DFT results

DFT (PBEsol) gives hexagonal ordered Sn₀.₅Ge₀.₅ (P6₃mc, #186) a volume of 30 Å³ per atom. DFT (PBE) predicts that Mn3Fe2Ni5 (P4/mmm) (+0.75% biaxial strain in the (001) plane) has a volume of 12 Å³ per atom. vdW-DF-C09 gives ReO3-type tungsten trioxide (ε_[110] = -1%, uniaxial) a volume of 14 Å³ per atom. Measurements on unstrained WO3 (P21/c) find a volume of 13.22 Å³/atom (diffraction). revTPSS predicts that trigonal LaAl₂Ge₂ (P3̄m1, #164) has a volume of 22 Å³ per atom. In the lab, it shows a volume of 22.43 Å³/atom (diffraction). PBE+D3(BJ) gives rhombohedral ordered Mg₀.₇₅Zn₀.₂₅O (R3̄m, #166) (ε_[112̄0] = +0.5%, uniaxial) a volume of 9 Å³ per atom. MACE-MPA-0+D3(BJ) (machine-learned potential) predicts that orthorhombic ordered Hf₀.₂₅Zr₀.₇₅O₂ (Pmm2, #25) (-3% biaxial strain parallel to (001)) has a volume of 11 Å³ per atom. PET-OMAD-S (machine-learned potential) predicts that trigonal Cd₃SSeTe (P3m1, #156) has a volume of 29 Å³ per atom. MACE-MPA-0 (machine-learned potential) predicts that rhombohedral La₂LuAlO₆ (R3, #146) has a volume of 14 Å³ per atom.